Calculated properties

RbMgVO4 [F-43m] was studied in DFT-r2SCAN, where its volume per atom equals 21 Å³ per atom.
CsNa2GdBr6 [R3] was studied in r2SCAN+rVV10, where its volume per atom equals 34 Å³ per atom.
ScNi9Sn2 [P4/mmm] was studied in DFT-r2SCAN, where its volume per atom equals 12 Å³ per atom.
Within DFT-r2SCAN, ZrCuAs2 [P4/nmm] is found to have a volume per atom of 17 Å³ per atom.
SrMg2Pt4Ge4 [I-42m] was studied in DFT-r2SCAN, where its volume per atom equals 20 Å³ per atom.
Within r2SCAN+rVV10, Fr2YbCl4 [I4/mmm] is found to have a volume per atom of 36 Å³ per atom.
Within DFT-r2SCAN, Rb2Pb2O3 [I2_13] is found to have a volume per atom of 24 Å³ per atom.
Within DFT-r2SCAN, Mg4Au3Sn [R-3m] is found to have a volume per atom of 19 Å³ per atom.
Within DFT-r2SCAN, Mg5Ag2Ga2 [C2/m] is found to have a volume per atom of 19 Å³ per atom.
Within r2SCAN+rVV10, PbTe [P63/mmc] is found to have a volume per atom of 34 Å³ per atom. Experimentally, PbTe (Fm-3m) has a volume of 33.36 Å³/atom (120 K, diffraction).
Within DFT-r2SCAN, CrCoB [Fmmm] is found to have a volume per atom of 9 Å³ per atom.
Within r2SCAN+rVV10, C6H15F4NS [P-1] is found to have a volume per atom of 8 Å³ per atom. Experimentally, it has a volume of 8.81 Å³/atom (153 K, diffraction).
Ba2UTiTe7 [Pnma] was studied in r2SCAN+rVV10, where its volume per atom equals 33 Å³ per atom.
Sr4Au3Bi [I4/mmm] was studied in DFT-r2SCAN, where its volume per atom equals 30 Å³ per atom.
Within r2SCAN+rVV10, Ba6Pd2TlBr3 [C2/m] is found to have a volume per atom of 38 Å³ per atom.
Ca2La2Y [P-3m1] was studied in DFT-r2SCAN, where its volume per atom equals 39 Å³ per atom.
Ti2Ni3Zn [P4/mmm] was studied in DFT-r2SCAN, where its volume per atom equals 13 Å³ per atom.
Cd4CrPaO8 [R3m] was studied in r2SCAN+U, where its volume per atom equals 14 Å³ per atom.
FrAmSe2 [R-3m] was studied in r2SCAN+rVV10, where its volume per atom equals 34 Å³ per atom.
Fe2Si3 [P-3m1] was studied in DFT-r2SCAN, where its volume per atom equals 12 Å³ per atom.
NiInF6 [P-1] was studied in r2SCAN+U, where its volume per atom equals 12 Å³ per atom.
C16H24CoKO10 [R3] was studied in r2SCAN+rVV10, where its volume per atom equals 10 Å³ per atom.
Within DFT-r2SCAN, La3Ni4Al2 [C2/m] is found to have a volume per atom of 20 Å³ per atom.
Within DFT-r2SCAN, Ca3Mg11 [Immm] is found to have a volume per atom of 27 Å³ per atom.
Within DFT-r2SCAN, YCoRu2Ga4 [R-3m] is found to have a volume per atom of 16 Å³ per atom.
Within r2SCAN+rVV10, KHg2RuCl8 [P-1] is found to have a volume per atom of 27 Å³ per atom.
Within DFT-r2SCAN, La4SnCBi [Cmcm] is found to have a volume per atom of 32 Å³ per atom.
Within r2SCAN+rVV10, C12H18F4O6 [P2_12_12] is found to have a volume per atom of 9 Å³ per atom.
Within r2SCAN+U, PuOBr [P4/nmm] is found to have a volume per atom of 22 Å³ per atom. In the lab, it shows a volume of 20.41 Å³/atom (diffraction).
C14H15N5O6 [Pc] was studied in r2SCAN+rVV10, where its volume per atom equals 9 Å³ per atom.
Within DFT-r2SCAN, Sc2CuAu3 [P4mm] is found to have a volume per atom of 18 Å³ per atom.
Within r2SCAN+rVV10, C8H6F3NO [P-1] is found to have a volume per atom of 9 Å³ per atom. When it is measured, the volume is 10.30 Å³/atom (150 K, diffraction).